crystal  symmetry  theory  cell volume per atom [A^3/atom]  experimental value
monoclinic C7H5Cl3O  No. 14  r²SCAN+rVV10  12.4  -
trigonal Ni3IrSe8  No. 164  r²SCAN+rVV10  18.6  -
tetragonal Nd2WC2  No. 136  r²SCAN  17.6  -
monoclinic La4SnTe2Se  No. 10  r²SCAN+rVV10  32.9  -
monoclinic NaGe(CO3)(PO4)  No. 11  r²SCAN  12.1  -
tetragonal Eu3BN3  No. 123  r²SCAN  15.9  -
SrCa2AsN  P4/mmm  r²SCAN  23.0  -
SrCaSn6  P-6m2  r²SCAN  28.5  -
orthorhombic Mn2OF3  No. 63  r²SCAN+U  11.9  -
monoclinic Ba2Mg3Zn2  No. 12  r²SCAN  29.7  -
rhombohedral Rb2Ti(IO3)6  No. 148  r²SCAN  16.1  volume = 15.81 Å³/atom (296 K, diffraction)
trigonal Sr6N3I2Cl  No. 164  r²SCAN+rVV10  25.3  -